Computed values

Compound, Symmetry, System, observed, Method, Result
In2Al2NP3, Amm2, -3% biaxial strain in the (001) plane, -, r2SCAN meta-GGA, lattice parameter a 3.774 angstrom; b lattice parameter 7.407 angstrom; cell parameter along the c axis 11.16 angstrom; ρ 4.159 g/cm^3; mean nearest-neighbor separation 2.202 angstrom; distance from aluminum to the closest atom in its first coordination shell 1.936 angstrom
rock-salt NaCl, Fm-3m, -, "a = 5.64 Å (298 K), density 2.16 g/cm³ (halite, 298 K)", r2SCAN meta-GGA, lattice parameter a 5.575 angstrom; ρ 2.240 g/cm^3; mean nearest-neighbor separation 2.788 angstrom; mean bond length at the Cl site for 6-fold coordination 2.788 angstrom
Sc2AsO2, I4/mmm, -, -, GGA-PBEsol, lattice parameter a 3.526 angstrom; cell parameter along the c axis 11.93 angstrom; ρ 4.406 g/cm^3; mean nearest-neighbor separation 2.268 angstrom
In2AlAsSb2, Imm2, -, -, HSE06 hybrid DFT, lattice parameter a 4.412 angstrom; b lattice parameter 4.441 angstrom; cell parameter along the c axis 18.80 angstrom; ρ 5.186 g/cm^3; mean nearest-neighbor separation 2.673 angstrom; mean bond length at the As site for 4-fold coordination 2.616 angstrom
Bi2S2Se, Immm, -, -, r2SCAN meta-GGA, lattice parameter a 4.106 angstrom; b lattice parameter 5.561 angstrom; cell parameter along the c axis 13.21 angstrom; ρ 6.179 g/cm^3; mean nearest-neighbor separation 2.828 angstrom
Pb2Sn2HgS5, Cm, +0.75% biaxial strain in the (010) plane, -, HSE06 hybrid DFT, lattice parameter a 7.421 angstrom; b lattice parameter 4.190 angstrom; cell parameter along the c axis 16.93 angstrom; ρ 6.393 g/cm^3; mean nearest-neighbor separation 2.648 angstrom; distance from sulfur to the closest atom in its first coordination shell 2.366 angstrom
Al4TeSeS2, R3m, external pressure of 1 GPa, -, r²SCAN+D3(BJ), lattice parameter a 3.718 angstrom; cell parameter along the c axis 48.05 angstrom; ρ 3.278 g/cm^3; mean nearest-neighbor separation 2.425 angstrom; distance from selenium to the closest atom in its first coordination shell 2.432 angstrom; longest Se–neighbour distance in the first coordination sphere 2.432 angstrom
LiInSSe, I212121, -3% uniaxial strain along [100], -, r2SCAN meta-GGA, lattice parameter a 5.611 angstrom; b lattice parameter 5.961 angstrom; cell parameter along the c axis 11.62 angstrom; ρ 3.979 g/cm^3; mean nearest-neighbor separation 2.477 angstrom; distance from selenium to the closest atom in its first coordination shell 2.544 angstrom
Mg2Cd3S5, Imm2, -, -, r2SCAN meta-GGA, lattice parameter a 4.095 angstrom; b lattice parameter 20.48 angstrom; cell parameter along the c axis 5.785 angstrom; ρ 3.739 g/cm^3; mean nearest-neighbor separation 2.486 angstrom; distance from cadmium to the closest atom in its first coordination shell 2.537 angstrom
Zr2ZnN, C2/m, -, -, r2SCAN meta-GGA, lattice parameter a 5.679 angstrom; b lattice parameter 3.277 angstrom; cell parameter along the c axis 7.164 angstrom; ρ 6.762 g/cm^3; mean nearest-neighbor separation 2.428 angstrom; mean bond length at the Zr site for 3-fold coordination 2.270 angstrom
TaP2, Immm, -, TaP2 (C2/m): density 8.521 g/cm³ (X-ray), r2SCAN meta-GGA, lattice parameter a 3.366 angstrom; b lattice parameter 4.750 angstrom; cell parameter along the c axis 12.12 angstrom; ρ 8.328 g/cm^3; mean nearest-neighbor separation 2.445 angstrom
Mg2PtPd, Cmmm, -, -, r2SCAN meta-GGA, lattice parameter a 6.043 angstrom; b lattice parameter 6.843 angstrom; cell parameter along the c axis 3.003 angstrom; ρ 9.362 g/cm^3; mean nearest-neighbor separation 2.732 angstrom
NaYRuH6, F-43m, -, -, r2SCAN meta-GGA, lattice parameter a 6.994 angstrom; ρ 4.253 g/cm^3; mean nearest-neighbor separation 1.869 angstrom
GeO2, I41/amd, -, "GeO2 (tetragonal, P42/mnm): density 6.3 g/cm³", r2SCAN meta-GGA, lattice parameter a 3.709 angstrom; cell parameter along the c axis 9.062 angstrom; ρ 5.575 g/cm^3; mean nearest-neighbor separation 1.876 angstrom
SnGeO4, I-4m2, +2% biaxial strain in the (001) plane, -, r2SCAN meta-GGA, lattice parameter a 3.941 angstrom; cell parameter along the c axis 9.494 angstrom; ρ 5.751 g/cm^3; mean nearest-neighbor separation 1.929 angstrom; distance from oxygen to the closest atom in its first coordination shell 1.848 angstrom; longest O–neighbour distance in the first coordination sphere 2.064 angstrom
Y2Ga, I4/mcm, -, -, r2SCAN meta-GGA, lattice parameter a 7.140 angstrom; cell parameter along the c axis 6.402 angstrom; ρ 5.038 g/cm^3; mean nearest-neighbor separation 3.086 angstrom